r2SCAN meta-GGA run on Ca7Ge3N2 (Cmmm) finished: bulk modulus K = 53 GPa
r²SCAN+rVV10 run on BaSn3O4 (P-62c) finished: bulk modulus K = 45 GPa
r2SCAN meta-GGA run on LaSF (P4/nmm) finished: bulk modulus K = 99 GPa
r2SCAN meta-GGA run on Tb2Os2Al (Immm) finished: bulk modulus K = 123 GPa
r²SCAN+U run on Mg3Ga2Se6 (#146) finished: bulk modulus K = 36 GPa
r2SCAN meta-GGA run on LaNb2Ge2 (#139) finished: bulk modulus K = 118 GPa
r²SCAN+rVV10 run on Cs3LaBi2O6 (#164) finished: bulk modulus K = 37 GPa
r2SCAN meta-GGA run on PrGa4 (Imma) finished: bulk modulus K = 71 GPa
r²SCAN+rVV10 run on HfH2S (#160) finished: bulk modulus K = 132 GPa
r2SCAN meta-GGA run on double perovskite Ba2FeReO6 finished: bulk modulus K = 160 GPa; vs experiment: bulk modulus = 152 GPa (powder, 295 K, synchrotron XRD in a diamond anvil cell to about 30 GPa)
r2SCAN meta-GGA run on Cr3Te2S2 (#12) finished: bulk modulus K = 63 GPa
r2SCAN meta-GGA run on ZrRh6Ge4 (P-6m2) finished: bulk modulus K = 210 GPa
r2SCAN meta-GGA run on Ti2VO4 (Imma) finished: bulk modulus K = 191 GPa
r2SCAN meta-GGA run on Fe6Si2B (P-62m) finished: bulk modulus K = 208 GPa
r2SCAN meta-GGA run on ordered SrIn0.5Al1.5 (#8) finished: bulk modulus K = 46 GPa
r2SCAN meta-GGA run on Tb2MgS4 (#227) finished: bulk modulus K = 67 GPa
r²SCAN+rVV10 run on CeO (Fm-3m) finished: bulk modulus K = 127 GPa
r²SCAN+rVV10 run on HgAu3I3 (#12) finished: bulk modulus K = 17 GPa
r²SCAN+rVV10 run on TaSe4 (#124) finished: bulk modulus K = 60 GPa
DFT (PBEsol) run on YSc2Rh (#62) finished: bulk modulus K = 73 GPa
r2SCAN meta-GGA run on ordered TiGe0.5Si1.5 (#20) finished: bulk modulus K = 141 GPa
r2SCAN meta-GGA run on Ti3Cu4Ga4 (#71) finished: bulk modulus K = 134 GPa
r2SCAN meta-GGA run on Ba3Ru2O9 (R-3c) finished: bulk modulus K = 79 GPa
r2SCAN meta-GGA run on Nb5Se4 (I4/m) finished: bulk modulus K = 122 GPa
r2SCAN meta-GGA run on SrAg12 (#139) finished: bulk modulus K = 83 GPa
r2SCAN meta-GGA run on SrV2O6 (Pnma) finished: bulk modulus K = 84 GPa
r2SCAN meta-GGA run on ordered Sr0.5Ca0.5Zn (#26) finished: bulk modulus K = 30 GPa
r2SCAN meta-GGA run on Tl3BiTe (#11) finished: bulk modulus K = 19 GPa
DFT (PBEsol) run on Ta5N6 (#193) finished: bulk modulus K = 313 GPa; vs experiment: bulk modulus = 287 GPa (powder, synchrotron XRD in a diamond anvil cell to 41 GPa)
r²SCAN+rVV10 run on stannic oxide (#164) finished: bulk modulus K = 72 GPa; vs experiment: SnO2 (cassiterite (rutile structure), P42/mnm): bulk modulus = 212.3 GPa (298 K, adiabatic)
r2SCAN meta-GGA run on RuRh7 (Fm-3m) finished: bulk modulus K = 290 GPa
r2SCAN meta-GGA run on Mg2TiO4 (P4122) finished: bulk modulus K = 160 GPa; vs experiment: Mg2TiO4 (cubic inverse spinel, Fd-3m): bulk modulus = 152 GPa (ultrasonic measurements)